| crystal | space group | theory | remark | result | experiment |
|---|---|---|---|---|---|
| lanthanum manganite | P2<sub>1</sub>/c | r²SCAN+U | - | largest atomic moment 3.46 μB; magnetisation 0.77 T; lead of parallel spins over the best other order 25 meV per magnetic atom | LaMnO3 (orthorhombic, Pnma): ordered moment 3.7 μB (for Mn, 4.2 K) |
| TaI<sub>4</sub>Br | I4 | r²SCAN+D4 | - | net moment 0.0 μB per atom | - |
| USb<sub>2</sub>O<sub>6</sub> | C2/m | r²SCAN+D4 | - | exfoliation energy 32.3 meV/Å² | - |
| NaMnF4 | C2/m | DFT-HSE06 | - | calculated least direct gap 4.45 eV; density 3.21 g/cm³ | - |
| Na<sub>2</sub>Mn<sub>2</sub>GaO<sub>4</sub>F | R-3m | r²SCAN+U | - | net moment 0.0 μB per atom | - |
| CrVO<sub>3</sub> | R32 | r²SCAN+U | - | largest atomic moment 2.38 μB; magnetisation 0.00 T; lead of parallel spins over the best other order -35 meV per magnetic atom | - |
| KMg(CO<sub>3</sub>)(HCO<sub>3</sub>) | P1 | PBE0 | - | calculated least direct gap 6.72 eV; density 2.12 g/cm³; energy above competing phases 54 meV/atom | - |
| CsAuOF<sub>2</sub> | P2<sub>1</sub>/m | DFT-HSE06 | - | calculated least direct gap 3.00 eV; density 5.27 g/cm³ | - |
| silicon disulfide | P2<sub>1</sub>/c | HSE06+D3 | - | calculated band gap 3.9 eV | - |
| Ca<sub>6</sub>Y<sub>7</sub>Sb<sub>3</sub>O<sub>24</sub> | P-1 | DFT-r2SCAN | - | density 5.01 g/cm³; energy above competing phases 42 meV/atom; cohesive energy 6.06 eV/atom | - |
| Sn<sub>2</sub>ClF<sub>7</sub> | P4mm | r²SCAN+rVV10 | - | energy of formation -2.5 eV per atom | - |
| KNaBeO<sub>2</sub> | Pbcm | a learned potential, which relaxed it where DFT didn't | - | volume, as a learned potential alone relaxes it 11.92 Å³ per atom; formation energy, as a learned potential alone relaxes it -2.086 eV per atom; energy above rivals, as a learned potential alone relaxes it 66 meV per atom | - |
| Ag3GdCl6 | R-3 | DFT-PBE | - | energy of formation -1.2 eV per atom | - |
| Hf7Ti2P | P-6m2 | DFT-r2SCAN | - | volume 21 Å³ per atom | - |
| LiGe2N3 | Cmc21 | DFT-r2SCAN | - | bulk modulus 136 GPa | - |
| rock-salt lead telluride | - | r²SCAN+rVV10 | - | net moment 0.0 μB per atom | - |
| Fe<sub>3</sub>Pb | Pm-3m | DFT-r2SCAN | - | net moment 2.0 μB per atom | - |
| 3R-tantalum carbosulfide | - | r²SCAN+D3 | - | calculated band gap 0.0 eV | - |
| KNiCoS<sub>2</sub> | I-4m2 | DFT-r2SCAN | the magnetic order is undecided | net moment 0.0 μB per atom | - |
| BaLaAgFeO<sub>5</sub> | Pmmm | r²SCAN+U | - | energy of formation -2.3 eV per atom | - |
| TbMg | Pm-3m | DFT-PBE | - | volume 27 Å³ per atom | volume 27.35 Å³/atom (diffraction) |
| RbCH<sub>4</sub>(HF<sub>2</sub>) | Cmc2<sub>1</sub> | r²SCAN+D3 | - | calculated band gap 7.7 eV | - |
| La<sub>2</sub>MnI | Fd-3m | DFT-PBE | - | calculated band gap 0.0 eV | - |
| K<sub>3</sub>Mo<sub>2</sub>Br<sub>3</sub>Cl<sub>6</sub> | P1 | r²SCAN+U+rVV10 | - | energy of formation -1.6 eV per atom | - |
| PdGeF8 | C2 | DFT-r2SCAN | - | electronic permittivity 2.90; lowest optical vibration at Γ 64 cm⁻¹; highest vibration at Γ, with the longitudinal shift 765 cm⁻¹ | - |
| Mg2AlNbO6 | R32 | DFT-r2SCAN | - | net moment 0.0 μB per atom | - |
| Ca<sub>3</sub>Fe<sub>2</sub>O<sub>5</sub>Br<sub>2</sub> | Imm2 | r²SCAN linear response, Monte Carlo | - | Néel temperature by linear response 629 K | - |
| Mn<sub>2</sub>Nb(CN)<sub>8</sub> | P422 | DFT-r2SCAN | - | energy of formation 0.1 eV per atom | - |
| thorium nitride iodide | P4/nmm | r²SCAN+rVV10, harmonic | - | lowest optical phonon at Γ (negative if imaginary) by r2SCAN 63 cm⁻¹; highest phonon at Γ without the LO shift by r2SCAN 571 cm⁻¹; lowest phonon among the waves that double the cell (negative if imaginary) by r2SCAN 17 cm⁻¹; most imaginary phonon (negative, or 0 if there is none) by r2SCAN 0 cm⁻¹; top of the phonon spectrum by r2SCAN 662 cm⁻¹; mean phonon frequency by r2SCAN 225 cm⁻¹ | - |
| chromium(III) chloride | R-3c | DFT-PBE | - | net moment 0.8 μB per atom | CrCl3 (rhombohedral low-temperature phase, R-3): saturation moment per atom 0.75 μB (in a saturating field, 2 K, magnetization) |
| CsCl-type YTl | - | DFT-r2SCAN | - | shear modulus 20.8 GPa; Young's modulus 56 GPa | - |
| Fe4Pt | I4/m | DFT-r2SCAN | - | shear modulus 86 GPa; Young's modulus 224 GPa | - |